{"compound": "tetragonal HfAl2Si", "space_group": "#139", "method": "SevenNet-l3i5 (machine-learned potential)", "average volume per atom [Å³ per atom]": 16.7}
{"compound": "Nb5Mo3", "space_group": "P4/mmm", "system": "at 6 GPa", "method": "mBEEF", "average volume per atom [Å³ per atom]": 16.2}
{"compound": "tetragonal V2In", "space_group": "#139", "method": "PBEsol", "average volume per atom [Å³ per atom]": 15.5}
{"compound": "trigonal HfZr2TaN4", "space_group": "#156", "method": "PBEsol", "average volume per atom [Å³ per atom]": 11.3}
{"compound": "B3N2P", "space_group": "Imm2", "method": "PBEsol", "average volume per atom [Å³ per atom]": 7.6}
{"compound": "monoclinic SrCaCuAl", "space_group": "#8", "method": "PBEsol", "average volume per atom [Å³ per atom]": 30.3}
{"compound": "monoclinic Ba2BiSbO6", "method": "LDA", "average volume per atom [Å³ per atom]": 15.4, "lab value": "volume = 15.54 Å³/atom (diffraction)"}
{"compound": "monoclinic Ge4Si3C", "space_group": "#6", "system": "-3.6% biaxial strain in the (100) plane", "method": "PET-OMat-S (machine-learned potential)", "average volume per atom [Å³ per atom]": 18.0}
{"compound": "ferroelectric orthorhombic HfO2", "system": "-0.5% uniaxial strain along [100]", "method": "PET-OMAD-S (machine-learned potential)", "average volume per atom [Å³ per atom]": 10.9, "lab value": "unstrained HfO2 (P21/c): volume = 11.53 Å³/atom (diffraction)"}
{"compound": "tetragonal CdAs2", "space_group": "#96", "method": "PBEsol", "average volume per atom [Å³ per atom]": 26.9}
{"compound": "L12 TaRh3", "space_group": "#221", "method": "LDA", "average volume per atom [Å³ per atom]": 14.0, "lab value": "volume = 14.38 Å³/atom (diffraction)"}
{"compound": "2H-YCuO2", "system": "-0.8% biaxial strain in the (10-10) plane", "method": "WC", "average volume per atom [Å³ per atom]": 15.0}
{"compound": "cubic CdHg3Se4", "space_group": "#221", "method": "vdW-DF-cx", "average volume per atom [Å³ per atom]": 23.6}
{"compound": "monoclinic Cu2GeS2Te", "space_group": "#8", "method": "r2SCAN", "average volume per atom [Å³ per atom]": 20.9}
{"compound": "monoclinic Li2CaI4", "space_group": "#12", "method": "r2SCAN", "average volume per atom [Å³ per atom]": 37.0}
{"compound": "orthorhombic In7N3As3Sb", "space_group": "#44", "system": "-2.4% uniaxial strain along [001]", "method": "PET-OMAD-S (machine-learned potential)", "average volume per atom [Å³ per atom]": 22.5}